Simulation summary

MEAM (force field) run on PtCu (P4/mmm), at 9 GPa finished: volume = 12.9 Å³ per atom
GFN1-xTB (tight binding) run on ordered Ge0.25Si0.75 (Cm), +2% [001] uniaxial strain finished: volume = 24.5 Å³ per atom
PET-MAD-S 1.6+D3(BJ) (machine-learned potential) run on InAlPAs (Pmm2), +2.4% biaxial strain in the (001) plane finished: volume = 24.4 Å³ per atom
PBEsol run on TiPdAl2 (Fm-3m), at 4.5 GPa finished: volume = 14.5 Å³ per atom
SevenNet-0 (machine-learned potential) run on CaZn2CdO4 (Pm) finished: volume = 14.4 Å³ per atom
PBE run on ScLa2InO6 (R3) finished: volume = 14.3 Å³ per atom
PBE run on La2AlGaO6 (R-3), at 15 GPa finished: volume = 10.8 Å³ per atom
PBEsol run on EuHfO2Cl2 (P4mm) finished: volume = 16.7 Å³ per atom
PBE run on fcc Ir (Fm-3m) finished: volume = 14.5 Å³ per atom [lab value: volume = 14.15 Å³/atom (diffraction)]
PBEsol run on PdPtCo2O4 (C2/m), (100) biaxial strain, ε = +3% finished: volume = 10.5 Å³ per atom
PBEsol run on CdSiAs2 (R3m), +1.2% biaxial strain in the (0001) plane finished: volume = 24.9 Å³ per atom
PET-OMat-S (machine-learned potential) run on Mo3Ni (Pm-3m) finished: volume = 14.5 Å³ per atom
PET-OMat-S (machine-learned potential) run on W3AlC2 (P63/mmc) finished: volume = 12.5 Å³ per atom
PBE run on InGaZnO4 (R3m), +0.5% uniaxial strain along [11-20] finished: volume = 12.2 Å³ per atom
PBEsol run on HfZrO4 (Pc), -0.8% biaxial strain in the (001) plane finished: volume = 11.0 Å³ per atom
PET-MAD-S 1.6 (machine-learned potential) run on Ni2GaBi (Pmc21), -1.2% [001] uniaxial strain finished: volume = 16.3 Å³ per atom
PBE run on ordered Hf0.6Zr0.4N (R-3m), (0001) biaxial strain, ε = -1% finished: volume = 11.8 Å³ per atom
PBE run on ordered Hf0.75Ti0.25N (Pm-3m), (001) biaxial strain, ε = +1.5% finished: volume = 11.6 Å³ per atom
GFN1-xTB (tight binding) run on B4P2AsSb (Pmm2), +2% [001] uniaxial strain finished: volume = 13.4 Å³ per atom
r²SCAN+rVV10 run on alpha-MoTe2, +2% [11-20] uniaxial strain finished: volume = 26.1 Å³ per atom [lab value: unstrained MoTe2 (P63/mmc): volume = 24.96 Å³/atom (diffraction)]
optB86b-vdW run on rock-salt ZrC (Fm-3m) finished: volume = 12.9 Å³ per atom [lab value: volume = 12.98 Å³/atom (298 K, diffraction)]
SevenNet-0 (machine-learned potential) run on WB2 (R-3m) finished: volume = 9.3 Å³ per atom [lab value: WB2 (P6/mmm): volume = 8.03 Å³/atom (diffraction)]
PET-OMAD-S (machine-learned potential) run on orthorhombic WP2 finished: volume = 14.5 Å³ per atom [lab value: volume = 14.64 Å³/atom (diffraction)]
PBE run on ordered AlAs0.25P0.25Sb0.5 (P1) finished: volume = 25.9 Å³ per atom